Calculations on LuN5U4 in I4/mmm, No. 139 with DFT (r2SCAN) yield a mean atomic volume of 14.4 Å³ per atom.

Calculations on Fe3Ir3Ga2 in R-3m with DFT (r2SCAN) yield a mean atomic volume of 13.3 Å³ per atom.

With DFT (r2SCAN), we obtain for AcCuSn in P63/mmc, No. 194 a mean atomic volume of 27.4 Å³ per atom.

With vdW-DF-cx, we obtain for BaI2 in P4/nmm a mean atomic volume of 42.0 Å³ per atom. In experiments on BaI2 (Pnma), the volume is 42.18 Å³/atom (diffraction).

With DFT (r2SCAN), we obtain for MoP4Si2 in P63/mmc, No. 194 a mean atomic volume of 19.1 Å³ per atom.

Calculations on BaPPt in P-6m2, No. 187 with DFT (r2SCAN) yield a mean atomic volume of 24.2 Å³ per atom.

With DFT (r2SCAN), we obtain for ThNiP in P-6m2 a mean atomic volume of 18.4 Å³ per atom.

Calculations on Hg2BrCl in I4mm with r2SCAN+rVV10 yield a mean atomic volume of 28.4 Å³ per atom.

Calculations on CsNd2Te6 in I4/mmm with r2SCAN+rVV10 yield a mean atomic volume of 34.6 Å³ per atom.

With DFT (r2SCAN), we obtain for BFeTa in P-62m, No. 189 a mean atomic volume of 11.0 Å³ per atom.

With DFT (r2SCAN), we obtain for Li2BeF4 in R-3 a mean atomic volume of 10.7 Å³ per atom. As measured, it has a volume of 10.82 Å³/atom (diffraction).

With r2SCAN+rVV10, we obtain for CsSnVSe4 in P21 a mean atomic volume of 31.9 Å³ per atom.

Calculations on spinel ZnFe2O4 in Fd-3m with DFT (PBE) yield a mean atomic volume of 10.9 Å³ per atom. Experimentally, it has a volume of 10.74 Å³/atom (diffraction).

Calculations on Eu2GaIr in Amm2, No. 38 with DFT (r2SCAN) yield a mean atomic volume of 25.4 Å³ per atom.

Calculations on Fe6GaInSn2 in R3m, No. 160 with DFT (r2SCAN) yield a mean atomic volume of 15.8 Å³ per atom.

With DFT (PBE), we obtain for ferberite (FeWO4) in P2/c a mean atomic volume of 11.2 Å³ per atom. Experiment gives it a volume of 11.66 Å³/atom (diffraction).